ZrLiSi (P-6m2) | HISS (remark: without LO-TO splitting) | top optical phonon 575 cm-1
YRu2In2C (P4/mmm) | GGA-PBEsol | energy of formation -0.13 eV/atom
Au₄BiIn₂P (#139) | HSE (remark: doubtful: it relaxed to a cell whose proportions differ from the given one's by over 8%) | lowest optical phonon at the zone centre (negative if imaginary) -61.32 cm⁻¹
intermetallic NiIn₂ (#225), +1% (001) biaxial strain | vdW-DF3-opt1 | calculated band gap 0.00 eV
intermetallic TiZn (#123) | GGA-PBEsol | resistivity times mean free path, ρλ (in the basal plane) 6.371 10⁻¹⁶ Ω m² | resistivity times mean free path, ρλ (along c) 14.27 10⁻¹⁶ Ω m²
Sr2Lu2Cu2SeS5 (Cm) | HSE | density 5.702 g/cm³ | mean distance to the nearest neighbour 2.518 Å | lattice constant a 13.09 Å | lattice constant b 3.932 Å | lattice constant c 10.10 Å | β of the conventional cell 91.56 °
CsKNa₂Te₂ (cesium potassium sodium telluride) (#164) | DD-RSH-CAM | calculated smallest direct gap 3.406 eV
dimagnesium tricarbide (#12) | HSEsol | volume 10.7 Å³/atom
intermetallic CaAu₂Al (#166) | HSE (remark: doubtful: it includes the strain energy of another functional's geometry) | energy of formation -0.62 eV/atom
eta-AuSn₄ (#68) | HISS | density of states within about 0.4 eV of the Fermi level 0.349 states/eV per atom
Föppl-structure dilithium peroxide, +2% (112̄0) biaxial strain | HISS | calculated smallest direct gap 5.481 eV; vs experiment: unstrained LiO (P63/mmc): optical gap 3.0 eV (powder, 295 K, UV/Vis diffuse reflectance)
intermetallic Co₂NiSn₂ (#160) | r2SCAN+rVV10 | density of states within about 0.2 eV of the Fermi level 0.662 states/eV per atom
MgTiZrPd (Cmm2) | PET-OMat-S (machine-learned potential) | volume 19.0 Å³/atom
Co2Si (Fm-3m), on the lattice of Ir2Si | PBEsol+SOC | calculated band gap 0.00 eV; vs experiment: unstrained Co2Si (Pnma): band gap 0 eV (metallic, no gap)
intermetallic BaCaAgBi (#216) | GGA-PBEsol | shear modulus (Hill average) 16.62 GPa | Young's modulus (Hill average) 43.19 GPa | elastic constant C11 62.23 GPa | elastic constant C12 22.77 GPa | elastic constant C44 14.81 GPa | Poisson's ratio (Hill average) 0.300
NH4At (Imm2), +1% biaxial strain in the (001) plane | r²SCAN | calculated smallest direct gap 3.412 eV